DFT results

Task: estimate the rev-vdW-DF2 result for PbHfO2S (P4/mmm).
Answer: average volume per atom 17.4 Å3/atom

Task: estimate the r2SCAN meta-GGA result for hexagonal NbMo$_{2}$N$_{3}$ (P$\bar{6}$m2) (+1% biaxial strain parallel to (10$\bar{1}$0)).
Answer: average volume per atom 10.4 Å3/atom

Task: estimate the DFT (PBEsol) result for trigonal PtNiAl$_{3}$ (P3m1) (at 4 GPa).
Answer: average volume per atom 14.4 Å3/atom

Q: What does rigid-ion Morse (force field) give for cubic BaSnO3 (Pm-3m) (-0.5% uniaxial strain along [001])?
A: The average volume per atom is 14.0 Å3/atom.
Experimentally, unstrained BaSnO3 (Pm-3m) has a volume of 13.87 Å³/atom (diffraction).

Task: estimate the PET-OMAD-S (machine-learned potential) result for tetragonal platinum monosulfide (P4$_{2}$/mmc) (+1% biaxial strain parallel to (100)).
Answer: average volume per atom 18.5 Å3/atom
In the lab, unstrained PtS (P42/mmc) shows a volume of 18.36 Å³/atom (diffraction).

Q: What does MACE-MPA-0 (machine-learned potential) give for cubic lanthanum hexaboride (Pm$\bar{3}$m)?
A: The average volume per atom is 10.4 Å3/atom.
Measurements on LaB6 (Pm-3m) find a volume of 10.26 Å³/atom (diffraction).

Q: What does GFN1-xTB (tight binding) give for Co2NiSi6 (P-3m1) (+2.4% biaxial strain in the (11-20) plane)?
A: The average volume per atom is 14.3 Å3/atom.

Task: estimate the rigid-ion Morse (force field) result for hexagonal MgZn$_{2}$O$_{3}$ (P6$_{3}$mc) (ε_[1$\bar{1}$00] = +0.8%, uniaxial).
Answer: average volume per atom 11.8 Å3/atom

Q: What does PET-OMAD-S (machine-learned potential) give for A15 Nb$_{3}$Si (at 4 GPa)?
A: The average volume per atom is 15.8 Å3/atom.
In experiments on Nb3Si (Pm-3m) at ambient pressure, the volume is 18.79 Å³/atom (diffraction).

Q: What does DFT (PBE) give for PbSi2CGe2 (P3m1) (remark: doubtful: the cells may differ in a second way, such as a distortion that only some of them made, so their differences needn't come from the stated change)?
A: The average volume per atom is 19.3 Å3/atom.

Q: What does PBE+D3 give for trigonal Ag$_{2}$PbAsI (P3m1) (+1.5% biaxial strain parallel to (0001))?
A: The average volume per atom is 28.3 Å3/atom.

Q: What does DFT (PBE) give for monoclinic ordered Ta$_{1.5}$Nb$_{0.5}$O$_{5}$ (Pm) (ε_[010] = -1%, uniaxial)?
A: The average volume per atom is 14.0 Å3/atom.

Task: estimate the PBE+D3(BJ) result for rhombohedral KTlO$_{2}$ (R$\bar{3}$m).
Answer: average volume per atom 16.2 Å3/atom

Q: What does Tersoff (force field) give for trigonal ordered Si$_{0.5}$Ge$_{0.5}$ (P3m1) (+3% biaxial strain parallel to (11$\bar{2}$0))?
A: The average volume per atom is 22.2 Å3/atom.

Task: estimate the DFT (PBE) result for trigonal SiGe$_{11}$ (P3m1).
Answer: average volume per atom 23.6 Å3/atom

Q: What does r2SCAN meta-GGA give for monoclinic KAg$_{3}$Se$_{2}$ (C2/m) (-1.5% biaxial strain parallel to (010))?
A: The average volume per atom is 23.7 Å3/atom.
Experiment gives unstrained KAg3Se2 (C2/m) a volume of 23.98 Å³/atom (diffraction).